First-principles data

According to DFT-LDA, Ga2InN2As (P3m1) has a heat of formation of -0.20 eV per atom. At the r2SCAN meta-GGA level, Sc2Zr2Si3GeAs4 (Fmm2) shows a ρ of 5.463 g/cm3, a mean nearest-neighbor separation of 2.675 Å, an a-axis length of 7.258 Å, a lattice parameter b of 7.265 Å, a unit-cell edge length c of 16.81 Å and an average distance from Ge to its 8 nearest neighbors of 2.740 Å. At the HSE06 hybrid DFT level, Nb5Si (Cmmm) (keeping the Nb5Ga lattice) shows a near-Fermi-level density of states (DOS, window half-width ≈ 0.2 eV) of 0.563 states/eV per atom. According to DFT (PBEsol), Ta2ZrSi2C5 (P3m1) has a near-Fermi-level density of states (DOS, window half-width ≈ 0.2 eV) of 0.371 states/eV per atom. At the DFT (PBEsol) level, Cs4TlI4Cl (I4) (-1.6% strain applied along the [100] axis) shows a ΔE vs. the undeformed cell of 0.666 meV per atom and a uniaxial stress σ (positive in tension) of -0.264 GPa. At the r2SCAN+D4 level, CaHOF (R3m) ((0001)-plane biaxial strain: +0.8%) shows a ΔE vs. the undeformed cell of 0.701 meV per atom and an average of the two in-plane principal stresses (tension taken as positive) of 1.030 GPa. At the WC level, KY2NbO6 (C2/m) (remark: doubtful: it includes the strain energy of another functional's geometry) shows a heat of formation of -3.09 eV per atom. According to r2SCAN meta-GGA, Mg2HfO4 (C2/m) has a Hill shear modulus of 66.38 GPa, an isotropic Young's modulus in the Voigt–Reuss–Hill (VRH) scheme of 173.2 GPa, a Poisson's ratio (Hill) of 0.304, a polycrystalline longitudinal sound velocity of 6.572 km/s and a polycrystalline shear wave velocity of 3.484 km/s. At the PET-MAD-S 1.6+D3(BJ) (machine-learned potential) level, GePbN2O (Cm) (remark: without LO-TO splitting) shows a highest phonon wavenumber at q = 0 (without LO–TO splitting) of 778 cm^-1. At the DFT (PBEsol) level, HfZr3W4N4 (I4mm) shows a bulk modulus B of 280 GPa. According to PET-MAD-S 1.6 (machine-learned potential), PdInSn (P42/mmc) has a Hill shear modulus of 27.65 GPa, an isotropic Young's modulus in the Voigt–Reuss–Hill (VRH) scheme of 74.33 GPa, a single-crystal elastic constant C11 of 116.1 GPa, a single-crystal elastic constant C12 of 59.46 GPa, a single-crystal elastic constant C13 of 62.55 GPa and a single-crystal elastic constant C33 of 114.0 GPa. According to DFT (PBEsol), CoIr7 (Fm-3m) (remark: without LO-TO splitting) has a highest phonon wavenumber at q = 0 (without LO–TO splitting) of 215 cm^-1. Measurements on MnS (F-43m) find a volume of 21.95 Å³/atom (diffraction). At the DFT (PBEsol) level, MnS (I-4m2) shows a mean atomic volume of 19.3 Å3/atom. According to PET-OMat-S (machine-learned potential), HfIrPtAu (Pmmm) has a mean atomic volume of 16.6 Å3/atom. At the rVV10 level, Ge2STe (R3m) (at 4 GPa) shows a mean atomic volume of 23.3 Å3/atom. At the HSE06 hybrid DFT level, HfCuSi2 (P4/nmm) ((001)-plane biaxial strain: -2.4%) shows a mean atomic volume of 14.8 Å3/atom.